Computed values

GeMgN2 (space group R-3m), under biaxial strain of +1.5% in the (0001) plane
functional: HSE06@PBE
computed smallest direct gap: 3.872 eV
experiment: GeMgN2 (Pna21): band gap 4.28 eV (film, optical transmittance)

zinc-blende CdTe (space group F-43m)
functional: MS2
computed smallest direct gap: 1.011 eV
experiment: band gap 1.47 eV (zinc blende, 298 K)